Simulation summary

- scandium oxide (R-3c), P = 2 GPa: DFT (PBEsol) (remark: without LO-TO splitting) highest zone-center phonon frequency 647 cm⁻¹ [expt.: Sc2O3 (Ia-3) at ambient pressure: highest zone-centre phonon = 669 cm⁻¹ (powder, Raman)]